Crystal & Symmetry & Case & Theory & Result & experiment \\
\hline
tetragonal Cu1 Fe1 O3 Pb2 S1 & P4/nmm, #129 & - & PBEsol & V/N 14.7 Å3/atom & - \\
monoclinic Mo6 Ta2 W1 & C2/m, #12 & uniaxial [001] strain of -2% & HSE06 & V/N 15.8 Å3/atom & - \\
orthorhombic copper germanium telluride (Cu2GeTe3) & Imm2, #44 & uniaxial [001] strain of +1% & PET-MAD-S 1.6 (machine-learned potential) & V/N 26.9 Å3/atom & - \\
orthopyroxene magnesium metagermanate & - & (001) biaxial strain, ε = -0.75% & PBEsol & V/N 11.2 Å3/atom & unstrained MgGeO3 (C2/c): volume 10.88 Å³/atom (293 K, diffraction) \\
monoclinic La4 Sb1 Sc1 Se2 & P2/m, #10 & with the lattice vectors of La4BiSbSe2 & HSE06 & N(E) within ~0.2 eV of E_F 0.635 states/eV per atom & - \\
CoPd2 & C2/m & no spin & r²SCAN-L & theoretical energy gap 0.00 eV & - \\
trigonal Be1 Cd1 Hg1 Te3 & P3m1, #156 & - & PBEsol & formation energy -0.21 eV atom⁻¹ & - \\
Ag3AlGa2S6 & P31c & +2.4% uniaxial strain along [11-20] & r²SCAN & V/N 18.8 Å3/atom & - \\